Crystal; Space group; System; Theory; Remark; Result; experiment
Ta3VO10; Pm; -1.5% biaxial strain in the (001) plane; PBEsol; -; "directionally averaged hole effective mass (harmonic mean) 2.469 m0; energy difference ΔE with respect to the unstrained lattice 7.987 meV/atom; mean in-plane stress (negative in compression) -6.086 GPa"; -
In2Ga4P3As3; P3m1, #156; -; LAK; -; computed band gap E_g 0.4 eV; -
Mg2GaAl3O8; C2/m; -1.6% biaxial strain in the (100) plane; MACE-MPA-0 (machine-learned potential); -; average volume per atom 10 Å³/atom; -
CoCuAl2; P4/mmm; -; PET-OMat-S (machine-learned potential); -; formation energy from the elements -0.4 eV/atom; -
wurtzite BN; -; -; PBEsol; -; "G_Hill 390.8 GPa; E_Hill 876.5 GPa; C11 952.1 GPa; C12 139.1 GPa; C13 59.16 GPa"; "BN (cubic, F-43m): shear modulus = 409 GPa; BN (phase not stated): Young's modulus = 33.9 GPa (ceramic, 296 K, hot-pressed, perpendicular orientation)"
Y2Ni2SiTe; R3m, #160; -2% biaxial strain parallel to (0001); LDA; -; "energy difference ΔE with respect to the unstrained lattice 7.965 meV/atom; mean in-plane stress (negative in compression) -3.303 GPa"; -
rhombohedral BaTiO3; R3m; -; PBEsol; -; average volume per atom 13 Å³/atom; volume = 12.83 Å³/atom (diffraction)
In3Ga2AlSb6; P3m1, #156; P3m1-ordered, unlike-pair fraction 25%; PBE; doubtful: it includes the strain energy of another functional's geometry; formation energy from the elements -0.1 eV/atom; -
Cd2MnO4; Fmmm, #69; under 7.5 GPa pressure; revPBE; -; maximum atom-resolved spin moment 2.186 μB; -
HfPtS4; P2/m, #10; +2% biaxial strain parallel to (100); HSE06; -; computed band gap E_g 1.2 eV; -
Cu3TaAs2I2; Cmm2, #35; -1.5% biaxial strain parallel to (010); PW91; -; "directionally averaged hole effective mass (harmonic mean) 0.491 m0; energy difference ΔE with respect to the unstrained lattice 2.426 meV/atom; mean in-plane stress (negative in compression) -1.071 GPa"; -
Pb2NbSnSe6; P4/mmm; -; MACE-MPA-0 (machine-learned potential); -; average volume per atom 28 Å³/atom; -
CoCuCr4O8; F-43m; -; PBEsol; "not the ground state; doubtful"; "mean density of states in a window of roughly ±0.4 eV centred on E_F 0.370 states/eV per atom; spin polarization P close to the Fermi level 97.41 %; maximum atom-resolved spin moment 2.249 μB"; -
CdO; P4/nmm; -; LDA; -; lowest optical phonon frequency at Γ (imaginary shown as negative) -211.0 1/cm; -
RbH8InN4; P4/n; +1.5% biaxial strain in the (001) plane; r2SCAN; -; computed E_g^dir 3.131 eV; -
PaOBr3; C2/m; +3.6% shear strain between [100] and [010]; rVV10; -; lowest optical phonon frequency at Γ (imaginary shown as negative) 28.14 1/cm; -
Ge11C; P3m1, #156; -0.8% biaxial strain parallel to (0001); r2SCAN; -; "mean density of states in a window of roughly ±0.4 eV centred on E_F 0.066 states/eV per atom; energy difference ΔE with respect to the unstrained lattice 1.741 meV/atom; mean in-plane stress (negative in compression) -1.527 GPa"; -
MgZn4O5; Cm, #8; -; PBE; -; average volume per atom 12 Å³/atom; -
ZnAl2CGe; P3m1, #156; -; PBE; doubtful; average volume per atom 17 Å³/atom; -
CdNi2Nb2O9; Cmc21, #36; -; r2SCAN; -; magnetic moment 0.2 μB per atom; -
B-Ta2O5; C2/c; -; r2SCAN; -; computed band gap E_g 3.6 eV; Ta2O5 (phase not stated): band gap = 3.9 eV
ZrSe2; P-3m1, #164; [1-100] axis strained uniaxially by +2%; PBE+D3(BJ); -; average lateral strain -0.355 %; -
Mn2CoNiGe2; P-6m2, #187; -; PBE; -; magnetic moment 1.0 μB per atom; -
bcc Mo; -; -; PBE; -; "cell length a 3.161 Å; mass per unit volume 10.09 g/cc; mean distance to the closest neighbouring atom 2.738 Å"; a = 3.146 Å (X-ray powder camera), density = 10.2 g/cm³ (bc cubic, 293 K)
TiNbCo4Al2; R-3m, #166; -; PET-OMat-S (machine-learned potential); without LO-TO splitting; maximum zone-center phonon frequency (no LO-TO splitting) 323 1/cm; -
SnSiO4; C2, #5; [100] axis strained uniaxially by -1%; PBE; -; average volume per atom 19 Å³/atom; -
fcc Th; -; initial structure: fcc; PBEsol; -; average volume per atom 30 Å³/atom; volume = 32.86 Å³/atom (diffraction)
rock-salt TiN; -; -; LDA; -; "mean density of states in a window of roughly ±0.2 eV centred on E_F 0.405 states/eV per atom; ⟨v_F⟩ 7.292 10⁵ m/s; G_Hill 215.7 GPa; E_Hill 530.1 GPa; C11 701.2 GPa; C12 138.1 GPa"; shear modulus = 173 GPa (Brillouin scattering), Young's modulus = 350 GPa, C11 = 625 GPa (cubic), C12 = 165 GPa (cubic)
Heusler LiAg2In; -; -; LDA; -; "mean density of states in a window of roughly ±0.2 eV centred on E_F 0.281 states/eV per atom; ⟨v_F⟩ 12.38 10⁵ m/s"; -
ZrI4; P2/c, #13; [100] axis strained uniaxially by +1.2%; PBE+D3(BJ); -; computed E_g^dir 1.791 eV; -
AgTlTeO3; Iba2, #45; -; r2SCAN; -; directionally averaged hole effective mass (harmonic mean) 4.160 m0; -
Fe2PtPd; P4/mmm; -1% biaxial strain in the (100) plane; PBEsol; -; magnetic moment 1.6 μB per atom; -